| formula | symmetry | case | theory | remark | result | observed |
|---|---|---|---|---|---|---|
| In5AlP6 | Cm, no. 8 | - | SevenNet-0 (machine-learned potential) | - | volume 25.4 Å³/atom | - |
| La2ZnVO6 | P4/mmm, no. 123 | - | PBEsol | doubtful | density of states within about 0.2 eV of the Fermi level 0.293 states/eV per atom | - |
| Sc2CaZrO6 | R3 | - | PBE | - | mean electron effective mass 2.68 m_e | - |
| MoVB2 | I41md | - | MACE-MPA-0 (machine-learned potential) | - | shear modulus (Hill average) 194.5 GPa; Young's modulus (Hill average) 477.0 GPa; elastic constant C11 561.7 GPa; elastic constant C12 204.8 GPa; elastic constant C13 156.0 GPa; elastic constant C33 476.3 GPa | - |
| TaSiC2 | Pmm2, no. 25 | - | rev-vdW-DF2 | - | volume 11.6 Å³/atom | - |
| NbTiN2 | P4/mmm, no. 123 | - | PBEsol | - | lattice constant a 3.038 Å; lattice constant c 4.304 Å; density 7.054 g/cm³; mean distance to the nearest neighbour 2.148 Å; shortest distance from N to its first shell of neighbours 2.148 Å; longest distance from N to its first shell of neighbours 2.152 Å | - |
| boron nitride (BN) | Fmm2, no. 42 | - | PBE0 | - | computed smallest direct gap 6.666 eV | BN (hexagonal (layered), P63/mmc): smallest direct gap = 6.42 eV (film, 300 K, photocurrent excitation spectroscopy) |
| tausonite (STO) | - | -3% biaxial strain in (111), no Poisson relaxation | rigid-ion Morse (force field) | - | energy relative to the unstrained cell 31.21 meV/atom; mean in-plane stress, positive in tension -14.87 GPa | - |
| ordered Ba0.5Sr0.5HfO3 | P4/mmm, no. 123 | at a pressure of 3 GPa | r2SCAN | - | lattice constant a 4.112 Å; lattice constant c 8.223 Å; density 8.096 g/cm³; mean distance to the nearest neighbour 2.217 Å; shortest distance from Hf to its first shell of neighbours 2.029 Å; longest distance from Hf to its first shell of neighbours 2.082 Å | - |
| β-gallium(III) oxide | - | - | PBEsol | without LO-TO splitting | highest zone-center phonon frequency 733 cm-1 | highest zone-centre phonon = 767 cm⁻¹ (at room temperature, by Raman scattering, on a single crystal) |
| Sr2AgInO4 | P4/mmm | - | AM05 | - | volume 17.8 Å³/atom | - |
| FeCoB2 | Pmn2_1, no. 31 | - | LDA | - | net magnetic moment 0.24 μB/atom | - |
| CoNi4Cu5 | P-6m2 | at 20 GPa | PBEsol | - | change in volume -8.021 % | - |
| SrMnSi2 | I4/mmm, no. 139 | - | PBE | - | density of states within about 0.2 eV of the Fermi level 0.624 states/eV per atom; spin polarisation near the Fermi level -27.13 %; largest spin moment on one atom 2.192 μB | - |
| SnSeTe | - | atomically thin sheet | SevenNet-l3i5 (machine-learned potential) | - | lowest optical phonon at the zone centre (negative if imaginary) -32.42 cm⁻¹ | - |
| Cr2Te3 | R-3 | +1.2% uniaxial strain along [0001] | SevenNet-l3i5 (machine-learned potential) | - | volume 25.5 Å³/atom | unstrained Cr2Te3 (P-31c): volume = 24.27 Å³/atom (diffraction) |
| CdZnPt2F12 | P-1 | -4.5% biaxial strain in the (001) plane | SevenNet-0+D3(BJ) (machine-learned potential) | - | energy relative to the unstrained cell 7.623 meV/atom; mean in-plane stress, positive in tension -2.002 GPa | - |
| YTaS4 | C2/c | - | r2SCAN | - | computed smallest direct gap 1.013 eV | - |
| VMoI6 | P-31m, no. 162 | - | vdW-DF-cx | - | net magnetic moment 0.51 μB/atom | - |
| Rb4NiCr2O6 | C2/m, no. 12 | - | PBE+U | - | lattice constant a 9.749 Å; lattice constant b 6.483 Å; lattice constant c 8.160 Å; β of the conventional cell 92.20 ° | - |
| TiO2 | P42/nmc | on the lattice of HfO2 | PBE | - | computed band gap 1.81 eV | unstrained TiO2 (phase not stated): band gap = 3.2 eV |
| CaNi2O4 | I4_1/a, no. 88 | +3.6% biaxial strain in (001), no Poisson relaxation | PBEsol | - | computed band gap 0.00 eV | - |
| TiW | Pm-3m, no. 221 | - | PBE | - | density of states within about 0.2 eV of the Fermi level 1.689 states/eV per atom; mean Fermi velocity 4.409 10⁵ m/s; energy relative to the P4/mmm structure -48.74 meV/atom | - |
| Pb2GaTaN4 | P4mm, no. 99 | at a pressure of 3 GPa | HSE06@PBE | - | computed band gap 1.05 eV | - |
| AlTaN2O | C2/m, no. 12 | biaxial ε∥ = +1.6%, (001) plane | SevenNet-l3i5 (machine-learned potential) | - | volume 12.3 Å³/atom | - |
| PbCaTi2O6 | I-42m, no. 121 | - | r2SCAN | doubtful | mean electron effective mass 0.88 m_e | - |
| AsTaO4 | Cmmm | at 3 GPa | PBEsol | - | lattice constant a 6.695 Å; lattice constant b 6.836 Å; lattice constant c 3.097 Å; density 7.493 g/cm³; mean distance to the nearest neighbour 1.996 Å; shortest distance from Ta to its first shell of neighbours 1.955 Å | - |
| SnSb2Te4 | R-3m, no. 166 | - | rev-vdW-DF2 | - | volume 32.6 Å³/atom | volume = 31.94 Å³/atom (diffraction) |
| alpha-gallium nitride | - | - | GFN1-xTB (tight binding) | - | lowest optical phonon at the zone centre (negative if imaginary) 97.09 cm⁻¹ | - |
| CrMoN2 | R-3m | on the lattice of CrNbN2 | LDA | - | net magnetic moment 0.55 μB/atom | - |
| marcasite-type ruthenium diantimonide | - | biaxial ε∥ = -0.75%, (100) plane | PBEsol | without LO-TO splitting | highest zone-center phonon frequency 252 cm-1 | - |
| GaAlAs2 | P3m1 | - | GW (G0W0@PBE) | - | computed band gap 1.31 eV | - |